Computed values

rutile germanium(IV) oxide / PBE0@PBE / calculated band gap 3.7 eV; vs experiment: band gap = 4.68 eV (rutile)
cubic PbHfO3 (space group Pm-3m) / r2SCANh / calculated band gap 3.6 eV; vs experiment: PbHfO3 (perovskite, Pbam): band gap = 3.4 eV (optical measurement)
CuIn2 (space group Amm2), at 1 GPa / LDA / calculated band gap 0.0 eV
monoclinic silicon(IV) oxide (SiO2) (space group C2/c), -4.5% [010] uniaxial strain, lateral dimensions fixed / HSE06 / calculated band gap 7.6 eV; vs experiment: unstrained SiO2 (phase not stated): band gap = 8.6 eV (bulk)
FeNiSi2 (space group Pmn21) / LDA / calculated band gap 0.0 eV
TiVGe2Si2 (space group C2), +3.6% shear strain between [010] and [100] / r2SCAN / calculated band gap 0.0 eV
cubic perovskite CaSnO3 (space group Pm-3m) / PBE / calculated band gap 1.4 eV; vs experiment: CaSnO3 (perovskite, Pnma): optical gap = 4.44 eV
tetragonal C2HfZr (space group P4/mmm), [001] axis strained uniaxially by +1% / LDA / calculated band gap 0.0 eV
zinc-blende GaN (space group F-43m) / mBJ / calculated band gap 2.7 eV; vs experiment: band gap = 3.3 eV (cubic)
trigonal SSeSn (space group P-3m1) / HSE06 / calculated band gap 1.3 eV; vs experiment: SSeSn (alloy, P-3m1): band gap = 1.59 eV (nanostructure, diffuse reflectance)
Pb3Zr2TiO9 (space group Cm), +2.25% uniaxial strain along [001] / HSEsol / calculated band gap 4.0 eV
orthorhombic Ca2O3Pd (space group Immm) / PBE (remark: doubtful: the gap is so narrow that the bands may be crossed or inverted) / calculated band gap 0.1 eV
monoclinic GeMg2N4Si (space group P21), under biaxial strain of +1% in the (010) plane / PW91 / calculated band gap 3.4 eV
TiTaGeSi3 (space group C2), at 6 GPa / PBEsol / calculated band gap 0.0 eV
trigonal InN3Sc2 (space group P-3m1), [0001] axis strained uniaxially by +2% / GW (G0W0 from PBE) / calculated band gap 1.9 eV
tetragonal Ag4Mg3Sc (space group P4/mmm), P4/mmm ordered phase, 50% dissimilar pairs / r2SCAN+rVV10 / calculated band gap 0.0 eV
ZrPt2NiGe4 (space group Pm), +1% uniaxial strain along [010] / PBE / calculated band gap 0.0 eV
hexagonal AuGeLu (space group P63mc) / AM05 / calculated band gap 0.0 eV
orthorhombic BeBrI (space group Ima2) / HSE06@PBE / calculated band gap 5.4 eV
tetragonal B2Te5 (space group I4/m) / LDA / calculated band gap 0.8 eV
hexagonal AlC2Hf4In (space group P-6m2) / PBE / calculated band gap 0.0 eV
SnPtS4, sheet / HSE06@PBE / calculated band gap 2.1 eV
tetragonal BrHg2I (space group I4mm), under biaxial strain of +1% in the (110) plane / PBE0@PBE / calculated band gap 2.9 eV
tetragonal CdGeS2 (space group I4/mcm), +3.6% biaxial strain parallel to (001), zero out-of-plane strain / optB88-vdW / calculated band gap 0.0 eV